Compound; Space group; System; experiment; Functional; Remark; Highest zone-center phonon frequency [cm-1]
InS; P-6m2; -; InS (Pnnm): highest zone-centre phonon 317.6 cm⁻¹ (single crystal, 300 K, Raman scattering); SevenNet-0+D3(BJ) (machine-learned potential); without LO-TO splitting; 305
TaMo₄CN₄; P6̄m2, No. 187; -; -; PET-OMAD-S (machine-learned potential); without LO-TO splitting; 649
Ni₆ZnAlC₂; P4/mmm, No. 123; -; -; MACE-MPA-0 (machine-learned potential); without LO-TO splitting; 598
wurtzite AlP; -; -1% [11̄00] uniaxial strain; -; GFN1-xTB (tight binding); without LO-TO splitting; 378
Ir₃O₈; Cmmm, No. 65; -; -; MACE-MPA-0 (machine-learned potential); without LO-TO splitting; 783
wurtzite GaN; P6₃mc, No. 186; strained +1.8% in shear between [0001] and [112̄0]; unstrained GaN (P63mc): highest zone-centre phonon 692 cm⁻¹ (300 K, inelastic x-ray scattering); GGA-PBE; without LO-TO splitting; 653
BaSrZrSnO₆; P4₂/m, No. 84; -; -; GGA-PBEsol; without LO-TO splitting; 772
Mg₂STe; P3m1, No. 156; biaxial ε_∥ = -1.2%, (112̄0) plane; -; GGA-PBE; without LO-TO splitting; 342
GeSi₃; P6̄m2, No. 187; -; Si0.75Ge0.25 (diamond-type random alloy, Fd-3m): highest zone-centre phonon 502 cm⁻¹ (film, 300 K, Raman scattering); PET-OMAD-S (machine-learned potential); without LO-TO splitting; 489
BiSbTe₃; -; 2D sheet; -; SevenNet-0 (machine-learned potential); without LO-TO splitting; 157
dhcp Al; -; -; -; GGA-PBE; without LO-TO splitting; 314
ThAu2Al2; P4/nmm; -0.75% biaxial strain in the (110) plane; -; GGA-PBEsol; without LO-TO splitting; 353
GaAs; P6₃mc, No. 186; lattice parameters set to InAs values; unstrained GaAs (F-43m): highest zone-centre phonon 267.5 cm⁻¹ (zone-centre TO phonon); GGA-PBE; without LO-TO splitting; 188
B₄N₃As; P6̄m2, No. 187; lattice parameters set to B₄N₃P values; -; PBE+D3(BJ); without LO-TO splitting; 1714
ZrRuN2; R-3m; +1% biaxial strain in the (0001) plane; -; PET-OMAD-S+D3(BJ) (machine-learned potential); without LO-TO splitting; 608
B3 AlSb; -; -; highest zone-centre phonon 319 cm⁻¹ (infrared reststrahlen reflectivity); WC; without LO-TO splitting; 318
HfPtSi; F-43m; -; -; r2SCAN meta-GGA; without LO-TO splitting; 260
PtMgPb; Imma; -; -; PET-OMAD-S (machine-learned potential); without LO-TO splitting; 298
zinc blende SiGe; -; -; Si0.5Ge0.5 (diamond-type random alloy, Fd-3m): highest zone-centre phonon 490 cm⁻¹ (film, 300 K, Raman scattering); GGA-PBE; without LO-TO splitting; 400
GaBNP; P3m1; at 10 GPa; -; WC; without LO-TO splitting; 960
RuCuAl; Imma, No. 74; -; -; PET-OMat-S (machine-learned potential); without LO-TO splitting; 398
WMoS₂Se₂; -; 2D sheet; -; GGA-PBE; without LO-TO splitting; 401
BaPbSn2O6; Amm2; -; -; GGA-PBE; without LO-TO splitting; 651
MoAg; Cmme, No. 67; -; -; GGA-PBEsol; without LO-TO splitting; 221